DFT results

Formula	Space group	Case	Method	Remark	Result	experiment
thoreaulite (SnTa2O6)	-	-	r2SCAN	-	volume 13.0 Å³ per atom	SnTa2O6 (Cc): volume 12.85 Å³/atom (diffraction)
triclinic Ir1 Pt6 Ru7 Sc13 Si1	No. 1	(1-10) surface	r2SCAN	-	surface energy 2.02 J/m²	-
monoclinic Ge2 K2 O7 Si1	No. 4	-	r2SCAN	-	formation energy -2.21 eV per atom	-
Cu3O4	P-1	-	r2SCAN+U+rVV10	-	magnetic moment 0.00 μB per atom	-
Ta7Nb12N20	P-6m2	-	r2SCAN	-	bulk modulus 339 GPa	-
triclinic As2 Ca1 Fe4 O24 S4	No. 2	-	r2SCAN+rVV10	-	shear modulus 38 GPa; Young's modulus 94 GPa	-
NiTi(PO4)2	Pnnm	-	r2SCAN+U	-	calculated least direct gap 2.26 eV	-
GaAl	P4/nmm	-	r2SCAN	-	magnetic moment 0.00 μB per atom	-
orthorhombic As1 Hf4 N4 Te1	No. 47	-	r2SCAN	-	bulk modulus 121 GPa	-
tetragonal Al8 Nd3 O48 Sr13 Ta8	No. 82	-	r2SCAN	4f levels left out	calculated band gap 0.00 eV	-
hexagonal Li2 Pt3 Y1	No. 191	-	r2SCAN	-	formation energy -0.82 eV per atom	-
monoclinic Ca1 I4 Sn1	No. 10	-	r2SCAN	-	bulk modulus 9 GPa	-
monoclinic Ba5 O9 Sn2	No. 12	-	r2SCAN	-	volume 17.1 Å³ per atom	-
rutile-type silica	-	interstitial Li atom (Li_i)	the study of a defect (r2SCAN, against HSE06's band edges, with one trapped carrier's self-interaction removed)	-	defect's formation energy in mid-gap, under the growth that favours it 3.43 eV; interstitial's formation energy in mid-gap, from its element 1.27 eV	-
MnTi3O8	P2/m	-	r2SCAN+U	-	largest atomic moment 2.55 μB; magnetisation 0.00 T; lead of parallel spins over the best other order -3 meV per magnetic atom	-
tetragonal Fe6 Pd1 Ru1	No. 99	-	r2SCAN	the magnetic order is undecided	magnetic moment 0.00 μB per atom	-
KZr2N3	I4/mmm	-	PBEsol	-	calculated least direct gap 1.05 eV; calculated band gap with spin-orbit coupling 1.01 eV	-
hexagonal Hg1 Mo1 Se2	No. 187	neutral vacant Se site (VSe)	r2SCAN+rVV10	-	change of the net moment by a vacancy 0.00 μB	-
Co24Ni5	I-43m	-	r2SCAN	-	volume 10.9 Å³ per atom	-
triclinic Mg1 Ni1 Pt4 Zn4	No. 2	-	r2SCAN	-	formation energy -0.60 eV per atom	-
Sr2Nb6OF16	I4/m	-	r2SCAN	-	formation energy -3.13 eV per atom	-
orthorhombic Nb1 O5 V1	No. 62	-	r2SCAN	-	bulk modulus 115 GPa	-
cubic O8 Pb1 Sr7	No. 225	-	HSE06	-	calculated band gap 3.82 eV	-
rhombohedral Cu1 Ge8 Se8	No. 160	-	r2SCAN+rVV10	-	volume 23.3 Å³ per atom	-
BeAlVO4	Pnma	-	HSE06	-	calculated band gap 3.00 eV	-
orthorhombic Al1 Sc8	No. 63	-	r2SCAN	-	density 3.03 g/cm³; energy above competing phases 61 meV/atom; cohesive energy 4.05 eV/atom; states at Fermi level 0.75 per eV per atom	-
monoclinic Tl(OH)F2·H2O	No. 8	(201) surface	r2SCAN+rVV10	perhaps lowered by a distortion	surface energy 0.57 J/m²	-
TlMg5Cd2InTe8	P21/m	-	r2SCAN	-	density 4.77 g/cm³; cohesive energy 2.77 eV/atom	-
rhombohedral Ca2 Pd6 Si1	No. 166	-	r2SCAN	-	magnetic moment 0.00 μB per atom	-
hexagonal lanthana	No. 164	-	r2SCAN	-	density 6.58 g/cm³; cohesive energy 6.96 eV/atom	density 6.51 g/cm³ (theoretical full density), cohesive energy 7.03 eV per atom (with the zero-point motion left in, extrapolated to 0 K, from enthalpies of formation and atomisation)
Li2MgPd2	I4/mmm	-	r2SCAN	-	density 5.65 g/cm³; energy above competing phases 5 meV/atom; cohesive energy 3.10 eV/atom; states at Fermi level 0.23 per eV per atom	-
Na3Ge3TaSi2O14	P1	-	r2SCAN	-	bulk modulus 85 GPa	-